DFT results

## YZn (B2) under conditions of zinc richness 1
PBE results
mean work function: 3.53 eV
mean surface stress: 0.866 N/m

## Si: silicon with 2 Sn added and 3 Si removed, structure bd485e
Our DFT code (PBEsol) results
energy from the start: 0.00 eV

## PdAu5Cd (Cm), (112) surface
r2SCAN results
remark: on the second side of (112), nearest to Pd
barrier to splitting gaseous H2 in r2SCAN: 0.21 eV
barrier to splitting adsorbed H2 in r2SCAN: 0.36 eV
transition-state energy for splitting H2 in r2SCAN: 0.21 eV
energy of H2's fragments side by side in r2SCAN: -0.08 eV

## KNb(BO3)2 (R-3)
a hybrid's calculation of manganese's light (HSE06 ΔSCF on r²SCAN+U's structure, scaled to measurement) results
energy of Mn⁴⁺'s ²E line: 1.81 eV

## Ba3SbO (Pm-3m)
r²SCAN+rVV10 results
net moment: 0.0 μB/atom

## HCC-Si(NH)-O-Si-CH3 dimer model with −1% imposed strain
VASP (PBE, half hole) results
N 1s shift: -1.21 eV
Si 2p shift of the left atom: 1.61 eV
Si 2p shift of the right atom: 1.19 eV

## LiSr2Pt (Fm-3m)
r2SCAN results
energy of formation: -0.4 eV/atom

## AlGaPAs on SiGe3 at −1.2% strain, cation first
PBEsol results
size of the barrier's strain: 0.241 %

## YAcAl2O6 (R32)
r2SCAN results
density: 7.10 g/cm³
cohesive energy: 6.74 eV/atom

## IrPS (Pca21)
r2SCAN results
volume: 15 Å³/atom

## Tb3CuSnS7 (P63), (10-10) surface, another termination
r2SCAN results
surface energy: 0.6 J/m2

## CuZnBr3 (C222)
r²SCAN+rVV10 results
energy of formation: -0.7 eV/atom

## SmNi2Si2 (I4/mmm)
PBEsol results
volume: 15 Å³/atom
experimental value: volume = 15.30 Å³/atom (diffraction)

## Ir(111)-supported Rh layer
VASP (RPBE) results
d-band centre: -1.82 eV
lowest exchange energy with the second layer: -0.02 eV
overpotential of oxygen reduction: 1.25 V
overpotential of hydrogen evolution: 0.16 V
dissolution potential: 0.81 V

## ThPtAuGe2 (I4mm)
r²SCAN+rVV10 results
density: 12.84 g/cm³
cohesive energy: 5.57 eV/atom
states at Fermi level: 0.323 per eV per atom

## AlOCl (Pmmn), (001) surface
r²SCAN+rVV10 results
semilocal ionisation energy: 8.20 eV
semilocal electron affinity: 1.39 eV